Crystal	Symmetry	System	Method	Remark	Result	experimental value
CuPt-ordered In$_2$PAs	-	Ru replacing In (next to 3 As and 1 P), 1 in 14	r²SCAN	-	calculated largest energy gap near the Fermi level 0.579 eV; calculated electronic gap between occupied and empty levels 0.000 eV	-
Ta$_3$NbS$_8$	Cm	-	PBE+D3(BJ)	doubtful	DOS near E$_F$ (about ±0.4 eV) 0.626 states/eV per atom	-
hcp Ru	P63/mmc	(10-10) surface, 4.7 Å film	PBE	doubtful: it includes the strain energy of another functional's geometry	surface energy γ 2.81 J/m2	-
TiVMnFe	P4mm	-	PET-OMat-S (machine-learned potential)	-	compression modulus 199 GPa	-
Mg2HgZnO4	Amm2	(010) surface, 15.9 Å film	PBE	-	surface energy γ 0.66 J/m2	-
Y$_2$CN$_3$Br	Cmmm	-	MACE-MPA-0 (machine-learned potential)	-	formation enthalpy -1.36 eV per atom	-
SiO$_2$ (1 0 0)	P2$_1$	13.1 Å film	HSE06@PBE	-	electron affinity χ 4.22 eV	SiO2 (phase not stated): electron affinity = 0.9 eV
Al$_3$P$_2$As	-	(100) film, about 8 Å thick ({110} on the underlying cubic axes)	PBEsol	-	electron affinity χ 4.44 eV	-
YSc$_2$InN$_4$ (0 1 0)	C2/m	6.6 Å film	PBEsol	-	mean nearest-neighbour (NN) spacing 2.109 Å; film thickness (nucleus to nucleus) 5.156 Å; minimum interatomic distance 2.060 Å	-
Th$_4$Al$_7$Zn	Cmm2	close pair	PET-OMat-S (machine-learned potential)	-	energy of the pair relative to the two isolated defects 0.022 eV	-
GaAl$_4$As$_3$Sb$_2$	R3m	-	PET-OMat-S (machine-learned potential)	-	single-crystal elastic constant C44 28.97 GPa; ν$_{VRH}$ 0.259; Vickers hardness (empirical model) 4.862 GPa; polycrystalline longitudinal sound velocity 4.921 km s⁻¹; polycrystalline transverse sound velocity 2.807 km s⁻¹; θ$_D$^el 312.5 K	-
NbVO5	P2/m	-	PBEsol	doubtful: it relaxed to a cell whose proportions differ from the given one's by over 8%	average volume per atom 15.5 Å3/atom	-
FeB-type LaSi (0 1 0)	-	7.9 Å film	PBE+D3(BJ)	-	work function 2.88 eV	-
Ga$_3$ScAl$_2$N$_6$	P31m	-	MACE-MPA-0+D3(BJ) (machine-learned potential)	-	average volume per atom 11.5 Å3/atom	-
Sn4Hf3GeN8	Pm	-	optB88-vdW	-	formation enthalpy -0.75 eV per atom	-
Ge$_2$SeS	-	sheet	PET-OMAD-S (machine-learned potential)	-	mixing energy relative to isostructural GeSe and GeS sheets 4.247 meV atom⁻¹	-
3R-MoS$_2$	R3m	-	optB88-vdW	-	average volume per atom 18.4 Å3/atom	volume = 17.68 Å³/atom (diffraction)
Sn2GeSi5	Cm	neutral Si-on-Sn antisite (site 2 of 4), 48-atom cell	PBEsol	-	avg. 1NN radial relaxation around the defect (+ outward, − inward) -0.180 Å; maximum displacement of a host atom from its unrelaxed position 0.198 Å	-
InBi	F-43m	-	rVV10	doubtful	DOS near E$_F$ (about ±0.2 eV) 0.112 states/eV per atom	-
Ba$_2$PbZr$_2$TiO$_9$	P3m1	-	PBE	-	mean electronic dielectric constant ε$_∞$ 5.797; direction-averaged n(0) 2.408; birefringence Δn (n$_e$ − n$_o$) -0.070	-
Ti$_2$Rh$_3$Co$_3$	P$\bar{4}$m2	Ni replacing Co (next to 4 Co, 4 Rh and 4 Ti), 8.33% Ni	PBE	-	DOS near E$_F$ (about ±0.4 eV) 1.162 states/eV per atom; spin polarization around the Fermi energy -17.13 %; cell spin magnetic moment 6.429 μ_B; largest on-site spin moment 0.817 μ_B	-
GeC	-	neutral Ge vacancy in a sheet, 32-atom cell	PBEsol	-	cell spin magnetic moment 4 μ_B	-
InGaSe$_2$	Cm	sheet, 1 layer	PBE+D3	doubtful	ionization energy 5.98 eV	-
TaNbN$_2$ (11$\bar{2}$0)	P$\bar{6}$m2	7.3 Å film	PET-OMAD-S (machine-learned potential)	-	surface energy γ 2.95 J/m2	-
InTiAs$_2$ (11$\bar{2}$0)	P3m1	6.3 Å film	PBEsol	-	ionization energy 4.92 eV	-
Bi2Sb2TeSe5	-	sheet	HSE06	-	electron affinity χ 4.89 eV	-
HfSi$_5$N$_8$	I$\bar{4}$	neutral interstitial Li atom, 28-atom cell	TPSS	-	calculated largest energy gap near the Fermi level 2.795 eV; calculated electronic gap between occupied and empty levels 0.000 eV	-
hexagonal Laves phase ScRu$_2$	-	neutral Ru vacancy defect (site 2 of 2), 36-atom cell	r²SCAN	-	DOS near E$_F$ (about ±0.4 eV) 0.990 states/eV per atom	-
Ni$_3$Sn (1 0 0)	Pmmn	8.4 Å film	r²SCAN	-	work function 4.80 eV	-
WGeSi	-	(100) film, about 8 Å thick	LDA	-	DOS near E$_F$ (about ±0.2 eV) 0.544 states/eV per atom	-
fcc Ti (1 1 1)	-	4.7 Å film	MEAM (force field)	-	surface energy γ 2.05 J/m2	Ti (P63/mmc): mean surface energy = 1.7 J/m²
Sr$_2$Fe$_4$P$_3$Br$_3$	Amm2	-	PET-OMat-S (machine-learned potential)	-	G$_{Hill}$ 13.32 GPa; isotropic Young's modulus in the Voigt–Reuss–Hill (VRH) scheme 35.67 GPa; maximum zone-centre vibrational frequency of the computational cell 376.8 cm-1; ν$_{VRH}$ 0.339; polycrystalline longitudinal sound velocity 3.468 km s⁻¹; polycrystalline transverse sound velocity 1.711 km s⁻¹	-